DFT results

formula, symmetry, case, experiment, method, remark, result
Zr6NiIn2, P-62m, -, -, GAM, -, density of states within about 0.2 eV of the Fermi energy 1.240 states/eV per atom
tetragonal LaBi, P4/mmm, P = 4.5 GPa, -, PET-OMAD-S (machine-learned potential), -, cell volume per atom 29.1 Å3/atom
monoclinic In5P3As2, C2, -, -, DFT-PBEsol, -, cell volume per atom 26.5 Å3/atom
Pt2Al3, P63/mmc, at 3 GPa, -, PET-OMat-S (machine-learned potential), -, cell volume per atom 17.0 Å3/atom
trigonal Pd3V2S8, P-3m1, -, -, r2SCAN+D3(BJ), -, a-axis length 7.223 Å; c 6.362 Å; density 3.914 g/cc; mean nearest-neighbour distance 2.180 Å
hexagonal HfB2, -, -, "formation enthalpy = -336.6 kJ/mol (hexagonal, 298 K)", DFT (LDA), -, ΔH_f -1.18 eV atom⁻¹
tetragonal SrAg2Te2, I4/mmm, -, -, HISS, -, lowest zone-centre optic mode frequency (negative when imaginary) 55.57 cm⁻¹
tetragonal Fr2NiH4, I4/mmm, P = 1.5 GPa, -, DFT-HSE06, -, change in cell volume -9.615 %
trigonal SnPb3STe3, P3m1, -, -, TM, doubtful: the cell isn't fully relaxed, effective mass of electrons 0.33 m_e
FeCoNi2, I4/mmm, "+2.4% biaxial strain in the (001) plane, other dimensions held", -, DFT-r2SCAN, -, computed bandgap energy 0.00 eV
orthorhombic YGe3, Cmcm, "(100) biaxial strain, ε_∥ = +2%, ε_⊥ = 0", -, DFT (LDA), -, density of states within about 0.2 eV of the Fermi energy 0.340 states/eV per atom
L12 VPd3, -, +3% uniaxial deformation along [001], unstrained VPd3 (I4/mmm): volume = 14.34 Å³/atom (diffraction), DFT-PBEsol, -, cell volume per atom 14.3 Å3/atom
orthorhombic Nb8Co3Cu, C222, -, -, PET-OMat-S (machine-learned potential), without LO-TO splitting, highest Γ-point phonon frequency 302 cm⁻¹
BaPbHf2O6, Pmm2, -, -, HSE06@PBE, -, computed E_g^dir 4.972 eV
monoclinic CaCdNb4O12, C2/m, -1% uniaxial deformation along [010], -, DFT-PBEsol, -, effective mass of electrons 1.42 m_e
fergusonite LuNbO4, C2/c, +1% uniaxial deformation along [010], -, DFT-PBEsol, -, cell volume per atom 11.8 Å3/atom
ζ-Mn2N, Pbcn, -, -, OFR2, -, net magnetic moment μ 1.53 μB per atom
orthorhombic Sr4TaVN2O6, Amm2, -, -, DD-PBE0, -, computed E_g^dir 2.564 eV; median of the energy distribution of optical transitions 7.462 eV
PbFI, -, "two-dimensional (2D) nanosheet, ε_yy = +2%, other strain components zero, y in-plane and ⊥ shortest lattice vector", -, N12-SX, -, "computed E_g^dir 3.635 eV; E_strain 1.085 meV per atom; σ_2D (uniaxial, tensile positive) 0.914 N/m"
SnSi5, P3m1, -, -, PET-OMat-S (machine-learned potential), -, Voigt–Reuss–Hill shear modulus 47.31 GPa; E_VRH 116.9 GPa; single-crystal elastic constant C11 139.1 GPa; single-crystal elastic constant C12 43.52 GPa; single-crystal elastic constant C13 33.09 GPa; single-crystal elastic constant C33 166.1 GPa
CsYHgSe3, Cmcm, -, "volume = 30.65 Å³/atom (153 K, diffraction)", PET-OMAD-S+D3(BJ) (machine-learned potential), -, cell volume per atom 28.3 Å3/atom
TiCu5, F-43m, +0.5% uniaxial strain along [110], -, DFT-HSE06, -, density of states within about 0.2 eV of the Fermi energy 0.488 states/eV per atom; E_strain 0.173 meV per atom; uniaxial stress (tension positive) 0.861 GPa
tetragonal Ti4RuFe3, I4/mmm, -, -, DFT-r2SCAN, -, cell volume per atom 13.2 Å3/atom
Nb3Co3Cu4, P3m1, -, -, PET-OMat-S (machine-learned potential), without LO-TO splitting, highest Γ-point phonon frequency 270 cm⁻¹
rhombohedral PtB2SiO6, R-3, -, -, DFT-r2SCAN, -, density of states within about 0.2 eV of the Fermi energy 0.981 states/eV per atom
orthorhombic Mg3VO4, Cmmm, -, -, TASK, -, largest single-site spin moment (m_max) 2.672 μB
monoclinic C6H14Cl4CoAs2, P2_1/c, -, -, B1WC, -, computed bandgap energy 3.74 eV
trigonal Ti3PtS6Se2, P3m1, -, -, HSE06+D3(BJ), doubtful, computed bandgap energy 0.42 eV
triclinic C7H6N4S, P-1, P = 1 GPa, -, r2SCAN+D3(BJ), -, longest C–neighbour distance in the first coordination sphere 1.481 Å; change in cell volume -6.821 %
rhombohedral VWTa2C4, R-3m, -, -, DFT-r2SCAN, -, cell volume per atom 10.5 Å3/atom
CrB-type MoB, -, -, MoB (I41/amd): volume = 10.23 Å³/atom (diffraction), PET-MAD-S 1.6 (machine-learned potential), -, cell volume per atom 10.3 Å3/atom
C15 YNi2, -, -, -, AM05, -, density of states within about 0.2 eV of the Fermi energy 0.493 states/eV per atom